First-principles data

ScHf2N3 (space group P-3m1) by DFT-r2SCAN => volume 11.5 Å³/atom
monoclinic GaScO3 (space group #12) by r²SCAN0 => volume 11.6 Å³/atom
tetragonal Zn2Cu5Ge (space group #139) by DFT-r2SCAN => volume 12.4 Å³/atom
monoclinic MoSrBa2O6 (space group #14) by DFT-r2SCAN => volume 15.8 Å³/atom
CuHg2AlTe4 (space group I-4) by DFT-r2SCAN => volume 31.1 Å³/atom
orthorhombic HgLiI3 (space group #36) by HSE06+D3 => volume 32.7 Å³/atom
monoclinic lithium trivanadate (space group #11) by r²SCAN+rVV10 => volume 11.0 Å³/atom [measured: volume = 11.48 Å³/atom (diffraction)]
hexagonal SnPdLu (space group #189) by DFT-PBEsol => volume 20.3 Å³/atom
hexagonal InPt2Y (space group #194) by DFT-r2SCAN => volume 20.2 Å³/atom
orthorhombic In2MgGeN4 (space group #31) by r²SCAN+rVV10 => volume 13.5 Å³/atom
orthorhombic Ga2Y4O (space group #64), without spin polarization by DFT-r2SCAN => volume 23.1 Å³/atom
SrGa(BO3)F2 (space group P-62c) by DFT-r2SCAN => volume 11.3 Å³/atom
orthorhombic TiTlRbO3 (space group #62) by r²SCAN+rVV10 => volume 19.5 Å³/atom
triclinic CdAu4Pd7 (space group #2) by DFT-r2SCAN => volume 16.1 Å³/atom
Y5InTe4 (space group I4/m) by r²SCAN+rVV10 => volume 29.2 Å³/atom
monoclinic V2ScO6 (space group #8) by r²SCANh => volume 11.1 Å³/atom